{"formula": "RbPdTeO₆", "sg": "P312, No. 149", "xc": "r2SCAN meta-GGA", "formation energy from the elements [eV per atom]": -0.93}
{"formula": "Co2AuGe4", "sg": "R-3m", "xc": "r2SCAN meta-GGA", "formation energy from the elements [eV per atom]": -0.01}
{"formula": "KAlS₂", "sg": "C2/c, No. 15", "xc": "r2SCAN+rVV10", "formation energy from the elements [eV per atom]": -1.49}
{"formula": "LaPd₇P₂", "sg": "I4/mmm, No. 139", "xc": "r2SCAN meta-GGA", "formation energy from the elements [eV per atom]": -0.62}
{"formula": "BaCaZnSn", "sg": "F4̄3m, No. 216", "xc": "r2SCAN meta-GGA", "formation energy from the elements [eV per atom]": -0.50}
{"formula": "Zr₂Ga", "sg": "I4/mcm, No. 140", "xc": "r2SCAN meta-GGA", "formation energy from the elements [eV per atom]": -0.53, "measured": "formation enthalpy = -160.2 kJ/mol, or -0.5535 eV/atom (powder, high-temperature direct synthesis calorimetry)"}
{"formula": "Ca₃Pt₂Zn₂As₄", "sg": "P3̄m1, No. 164", "xc": "r2SCAN meta-GGA", "formation energy from the elements [eV per atom]": -0.97}
{"formula": "Ti₂FePdSb₂", "sg": "I4̄2d, No. 122", "xc": "r2SCAN meta-GGA", "formation energy from the elements [eV per atom]": -0.58}
{"formula": "NaSbTeO₆", "sg": "P3̄1c, No. 163", "xc": "r2SCAN meta-GGA", "formation energy from the elements [eV per atom]": -1.47}
{"formula": "Mg₂PdSn₂", "sg": "C2/m, No. 12", "xc": "r2SCAN meta-GGA", "formation energy from the elements [eV per atom]": -0.34}
{"formula": "La₆SiSb₂Te₃", "sg": "C2/m, No. 12", "xc": "r2SCAN+rVV10", "formation energy from the elements [eV per atom]": -1.62}
{"formula": "FrPO₂N₂H₄", "sg": "P4₃2₁2, No. 96", "xc": "r2SCAN meta-GGA", "formation energy from the elements [eV per atom]": -1.14}
{"formula": "Pb₅S₂Br₆", "sg": "C2/m, No. 12", "xc": "r2SCAN+rVV10", "formation energy from the elements [eV per atom]": -0.93}
{"formula": "NdCdCr₂O₈", "sg": "I4̄m2, No. 119", "xc": "r2SCAN+U", "formation energy from the elements [eV per atom]": -2.16}
{"formula": "ThPtGa", "sg": "P6̄2m, No. 189", "xc": "r2SCAN meta-GGA", "formation energy from the elements [eV per atom]": -1.14}
{"formula": "KRh2SbAs", "sg": "I4mm", "xc": "r2SCAN meta-GGA", "formation energy from the elements [eV per atom]": -0.64}
{"formula": "C₄H₁₁N₂O₆P", "sg": "P2₁, No. 4", "xc": "r2SCAN+rVV10", "formation energy from the elements [eV per atom]": -0.80}
{"formula": "Sc₄TiIn₃", "sg": "I4/mmm, No. 139", "xc": "r2SCAN meta-GGA", "formation energy from the elements [eV per atom]": -0.45}
{"formula": "Rb2TlPaF8", "sg": "I-4m2", "xc": "r2SCAN meta-GGA", "formation energy from the elements [eV per atom]": -3.45}
{"formula": "W2Fe3Co", "sg": "P63/mmc", "xc": "r2SCAN meta-GGA", "formation energy from the elements [eV per atom]": 0.11}
{"formula": "HoRhGe₂", "sg": "Immm, No. 71", "xc": "r2SCAN meta-GGA", "formation energy from the elements [eV per atom]": -0.89}
{"formula": "La₃NbPd₁₂", "sg": "P4/mmm, No. 123", "xc": "r2SCAN meta-GGA", "formation energy from the elements [eV per atom]": -0.71}
{"formula": "Co₃Pt", "sg": "Imm2, No. 44", "xc": "r2SCAN meta-GGA", "formation energy from the elements [eV per atom]": -0.04}
{"formula": "CuPO4", "sg": "P21/c", "xc": "r2SCAN meta-GGA", "formation energy from the elements [eV per atom]": -1.57}
{"formula": "CaMg₂Ti₂O₇", "sg": "Imm2, No. 44", "xc": "r2SCAN meta-GGA", "formation energy from the elements [eV per atom]": -3.21}
{"formula": "Sc₃NiGa₃Sn₂", "sg": "P6̄2m, No. 189", "xc": "r2SCAN meta-GGA", "formation energy from the elements [eV per atom]": -0.57}
{"formula": "V₄Cr₂C₃As₃", "sg": "C2/c, No. 15", "xc": "r2SCAN meta-GGA", "formation energy from the elements [eV per atom]": -0.43}
{"formula": "Cs2Se2O5", "sg": "Cm", "xc": "r2SCAN+rVV10", "formation energy from the elements [eV per atom]": -1.39}
{"formula": "Cs₃Mg₂SnCl₉", "sg": "P3̄m1, No. 164", "xc": "r2SCAN+rVV10", "formation energy from the elements [eV per atom]": -2.12}
{"formula": "YbMg₂RuH₈", "sg": "P3̄m1, No. 164", "xc": "r2SCAN meta-GGA", "formation energy from the elements [eV per atom]": -0.46}
{"formula": "Ag₂TcBr₄F₂", "sg": "P1̄, No. 2", "xc": "r2SCAN+rVV10", "formation energy from the elements [eV per atom]": -1.00}
{"formula": "Cu₂CoB₂O₆", "sg": "P2₁/c, No. 14", "xc": "r2SCAN+U", "formation energy from the elements [eV per atom]": -1.74}